Task: estimate the r²SCAN+D3(BJ)-ATM result for In2SbP in P-4m2 (on the lattice of In2AsP).
Answer: theoretical E_g (direct) 0.459 eV

Task: estimate the HSE06@PBE result for Al2SeS in Pmn21, No. 31.
Answer: theoretical E_g (direct) 2.445 eV

Task: estimate the hybrid DFT (HSE06) result for Cs2PbGeI6 in P4/mmm, No. 123 (at 3 GPa).
Answer: theoretical E_g (direct) 0.914 eV

Task: estimate the HSE06@PBE result for InAlN2 in P3m1, No. 156 (at 5 GPa).
Answer: theoretical E_g (direct) 2.155 eV
Experimentally, Al0.5In0.5N (alloy, wurtzite, P63mc) has an optical gap of 2.56 eV (film, sputtered on sapphire, degenerate n-type 10^20-10^21 cm-3, Burstein-Moss shifted).

Q: What does HSE06@PBE give for BaTeO3 in P21/m?
A: The theoretical E_g (direct) is 3.694 eV.
When it is measured, the smallest direct gap is 3.8 eV (powder, diffuse reflectance).

Q: What does DFT (r2SCAN) give for ScB4N5 in R3m, No. 160?
A: The theoretical E_g (direct) is 2.465 eV.

Task: estimate the r²SCAN+rVV10 result for K2PbSnBr6 in P4/mmm, No. 123 (on the lattice of K2PbSnI6).
Answer: theoretical E_g (direct) 1.771 eV

Q: What does HSE06@PBE give for MgHfSi2O7 in C2, No. 5 (+2.4% biaxial strain in the (010) plane, other dimensions held)?
A: The theoretical E_g (direct) is 6.519 eV.

Task: estimate the HSE06@PBE result for Li2TaNbS6 in R3, No. 146 (+2% biaxial strain in the (0001) plane).
Answer: theoretical E_g (direct) 1.900 eV

Q: What does DFT-PBEsol give for HfTi3O8 in Cm, No. 8 (+3.6% biaxial strain in the (001) plane, other dimensions held)?
A: The theoretical E_g (direct) is 2.500 eV.

Task: estimate the PBE0@PBE result for Zn5HgS6 in P3m1.
Answer: theoretical E_g (direct) 2.652 eV

Q: What does HSE06@PBE give for Zr2GeSiO8 in I-4?
A: The theoretical E_g (direct) is 6.363 eV.

Task: estimate the HSE06@PBE result for Ge3Si3N8 in C2, No. 5.
Answer: theoretical E_g (direct) 4.208 eV

Q: What does hybrid DFT (HSE06) give for RuFeS4 in P2/m, No. 10?
A: The theoretical E_g (direct) is 2.311 eV.

Task: estimate the HSE06@PBE result for Na2MoO4 (sodium molybdate) in Fd-3m, No. 227 (-0.5% uniaxial strain along [001]).
Answer: theoretical E_g (direct) 6.361 eV
In the lab, unstrained Na2MoO4 (Fd-3m) shows an optical gap of 4.57 eV (absorption edge from [F(R)hv]^2 plot, UV-Vis diffuse reflectance).

Task: estimate the r²SCAN+rVV10 result for GeSn2N4 in I-42d, No. 122.
Answer: theoretical E_g (direct) 1.066 eV